First-principles data

- C1 N3 Ta4 in #187, As_N center (site 1 of 2), substitution level 1/12: GGA-PBEsol near-Fermi-level density of states (DOS, window half-width ≈ 0.4 eV) 0.361 states/eV per atom
- Ir16 Mg11 Nb4 Pb1 in #139: mBEEF near-Fermi-level density of states (DOS, window half-width ≈ 0.4 eV) 0.192 states/eV per atom
- Mo11 Ti1 in #12: OFR2 near-Fermi-level density of states (DOS, window half-width ≈ 0.4 eV) 0.566 states/eV per atom
- SrPd6Si4 in P-6m2, neutral Si-on-Pd antisite (11-fold site), 33-atom cell: r²SCAN near-Fermi-level density of states (DOS, window half-width ≈ 0.4 eV) 0.372 states/eV per atom
- (110)-oriented K1 Na2 Sb1 surface in #225, slab thickness = 8.2 Å: MACE-MPA-0 (machine-learned potential) surface energy per unit area 0.34 J m⁻²
- (110)-oriented B6 Y1 surface in #221, slab thickness = 5.8 Å: r²SCAN surface energy per unit area 2.88 J m⁻²
- As1 In4 N1 P2 in #25, H_i^{×} center, periodic cell with 32 atoms: MGGAC near-Fermi-level density of states (DOS, window half-width ≈ 0.4 eV) 0.110 states/eV per atom
- Au5 Ca1 Mg1 in #119: r²SCAN near-Fermi-level density of states (DOS, window half-width ≈ 0.4 eV) 0.328 states/eV per atom
- (010)-oriented Sn5 Sr1 Te6 surface in #12, slab thickness = 20.2 Å: SG4 calculated minimum direct band gap 0.350 eV
- Ga1 La3 Mn1 Se7 in #173, P_Se center (site 2 of 3), substitution level 1/28: r2SCAN+rVV10 (remark: not the ground state) cell spin magnetic moment 19 μ_B, highest spin magnetic moment among all atomic sites 4.436 μ_B
- C1 Si3 in #67: r²SCAN ρ_calc 2.429 g cm⁻³, average nearest-neighbor distance 2.000 Å, unit cell dimension a 3.552 Å, b-axis lattice constant 8.775 Å, lattice parameter c 8.446 Å, average distance from C to its 4 nearest neighbors 1.944 Å
- N3 Ti5 V1 in #65, O_N center (site 4 of 4), substitution level 1/12: HSE ΔE_sub -1.30 eV
- InGa4BP6 in Cm: r2SCAN-L harmonic mean of the directional hole effective masses 0.242 m_0
- Al1 Pd2 in #62: GGA-PBEsol unit cell dimension a 5.380 Å, b-axis lattice constant 4.067 Å, lattice parameter c 7.751 Å
- Cu1 O4 S1 in #11, 2D form, 1-layer-thick film: optB86b-vdW+SOC (remark: not the ground state) conduction band minimum below the vacuum level 6.93 eV
- Al1 Cu3 Pt1 in #160, Pt_Cu^{×} center (next to 3 Al, 6 Cu and 3 Pt), 35-atom supercell, referenced to the pure elements: r2SCAN+SOC (remark: doubtful: it includes the strain energy of another functional's geometry) defect formation energy -0.97 eV
- Ag8 Au1 Pt2 in #12: PET-OMat-S (machine-learned potential) K0 111 GPa
- Ag1 Hf2 Ta1 in #40: HSE (remark: doubtful: it includes the strain energy of another functional's geometry) formation energy from the elements 0.17 eV atom⁻¹
- (110)-oriented B6 Ba1 surface in #221, slab thickness = 6.0 Å: r²SCAN surface energy per unit area 2.67 J m⁻²
- Br2 Cd1 F1 Tl1 in #11: r2SCAN-L calculated minimum direct band gap 3.469 eV
- Mg2PdAu4Zn in P4/mmm: HSE12s near-Fermi-level density of states (DOS, window half-width ≈ 0.4 eV) 0.245 states/eV per atom
- Ir1 Ni2 Sc4 in #166, H_i^{×} center, 28-atom supercell, referenced to the pure elements: r²SCAN defect formation energy -0.66 eV
- Au3 Ga2 Y1 in #12: GGA-PBEsol volume 18.4 A^3/atom
- (100)-oriented In1 La2 Ni2 surface in #127, slab thickness = 11.3 Å: GGA-PBEsol vacuum work function 2.73 eV
- Hf4 Ni1 Si1 in #124: LDA near-Fermi-level density of states (DOS, window half-width ≈ 0.4 eV) 0.981 states/eV per atom
- (100)-oriented Cu1 Ga1 Si2 Sr1 surface in #119, slab thickness = 4.3 Å: HSEsol (remark: doubtful) vacuum work function 3.56 eV
- (10-11)-oriented D019 WIr3 surface, slab thickness = 12.9 Å: LDA (remark: doubtful: it includes the strain energy of another functional's geometry) surface energy per unit area 4.21 J m⁻²
- Cl1 K2 O1 Rb1 in #127: GGA-PBEsol K0 21 GPa
- (11-20)-oriented Hg1 Pb1 Sr1 surface in #186, slab thickness = 5.0 Å: GGA-PBEsol conduction band minimum below the vacuum level 3.16 eV
- wolframite-type GaTaO4 in P2/c, (010) surface, 16.7 Å film: HISS+SOC calculated bandgap 5.84 eV [measured: bulk GaTaO4 (P2/c): band gap 4.61 eV (powder, diffuse reflectance)]
- MgPd5Ag4 in P4/mmm, (101) surface, 12.3 Å film: HSE (remark: doubtful: it includes the strain energy of another functional's geometry) surface energy per unit area 1.29 J m⁻²
- Ga1 Ir1 V1, (10-10) surface slab, approximately 12 Å thick, indexed in the ordered unit cell, with In on the outermost Ga sites: GGA-PBEsol vacuum work function 4.53 eV